With r²SCAN, we obtain for LaRhAs (space group No. 187) a volume of 22.0 Å³/atom. In experiments on LaRhAs (I41md), the volume is 21.84 Å³/atom (diffraction).

With r²SCAN, we obtain for NiIr (space group No. 166) a volume of 12.7 Å³/atom.

With r²SCAN+rVV10, we obtain for Y6Te3Se2S (space group No. 12) a volume of 25.8 Å³/atom.

Calculations on AgCu2SiS4 (space group No. 121) with r²SCAN yield a volume of 18.7 Å³/atom.

Calculations on CsCeBeSe4 (space group No. 11) with r²SCAN+rVV10 yield a volume of 27.9 Å³/atom.

With r²SCAN+rVV10, we obtain for La8Bi3As3 (space group No. 5) a volume of 30.8 Å³/atom.

Calculations on CaLa2SiN (space group No. 123) with r²SCAN yield a volume of 24.1 Å³/atom.

Calculations on Cu10ZnAl6 (space group No. 162) with r²SCAN yield a volume of 13.0 Å³/atom.

Calculations on MnPd12Ga3 (space group No. 123) with r²SCAN yield a volume of 14.7 Å³/atom.

With r²SCAN+U, we obtain for LiAgPuF6 (space group No. 163) a volume of 14.9 Å³/atom.

Calculations on Sc4Ir5Ga (space group P4/mmm) with r²SCAN yield a volume of 16.0 Å³/atom.

Calculations on Ba4PtGa4 (space group No. 137) with r²SCAN yield a volume of 32.5 Å³/atom.

With r²SCAN+rVV10, we obtain for Y4SnTe3 (space group I4/mmm) a volume of 29.3 Å³/atom.

With r²SCAN, we obtain for ZrVPd6 (space group No. 123) a volume of 15.3 Å³/atom.

Calculations on Tl2MnAuBr6 (space group No. 1) with r²SCAN+U+rVV10 yield a volume of 29.6 Å³/atom.

Calculations on Ti10Sn3Bi3 (space group No. 189) with r²SCAN yield a volume of 19.7 Å³/atom.